DFT results

| formula | symmetry | system | method | ionization potential [eV] | lab value |
|---|---|---|---|---|---|
| ZnMgS2 | Pna21, #33 | (110) face | r2SCAN meta-GGA | 6.74 | - |
| SnHgAg2Te4 | I-42m, #121 | (001) face | r2SCAN+rVV10 | 5.14 | - |
| Be5Sb2Te4 | C2221, #20 | (150) face | r2SCAN+rVV10 | 5.24 | - |
| Al2CuSbTe2 | I-4m2, #119 | (001) face | r2SCAN+rVV10 | 4.87 | - |
| Tl2C2O4 | Pbam, #55 | (011) face | r2SCAN+rVV10 | 5.53 | - |
| ZrHfO2S2 | Pmma, #51 | (001) face | r2SCAN meta-GGA | 7.03 | - |
| ramsdellite TiO2 | - | (001) face | r2SCAN meta-GGA | 7.90 | TiO2 (P42/mnm): ionisation energy = 7.36 eV (single crystal, (001) face, photoelectron spectroscopy) |
| TlMg2ThP2N | P4/nmm, #129 | (001) face | r2SCAN+rVV10 | 3.91 | - |
| MgCaS2 | R-3m, #166 | (10-14) face | r2SCAN+rVV10 | 5.29 | - |
| SiO2 | P3121 | (10-11) surface | r2SCAN+rVV10 | 8.35 | SiO2 (amorphous): ionisation energy = 9.4 eV |
| SnIn2S4 | Pnma, #62 | (001) face | r2SCAN+rVV10 | 5.76 | - |
| W2HfBaO6 | Amm2, #38 | (100) face | r2SCAN meta-GGA | 1.71 | - |
| UO2(SO4) | C2/m | (001) surface | r2SCAN+rVV10 | 8.88 | - |
| Ba5Nb2O9(O2) | Cmcm | (001) surface | r2SCAN meta-GGA | 2.78 | - |
| GaCuSi2O6 | C2/c, #15 | (11-1) face | r2SCAN meta-GGA | 5.83 | - |
| Hf2KN3 | I4/mmm, #139 | (101) face | GGA-PBEsol | 3.16 | - |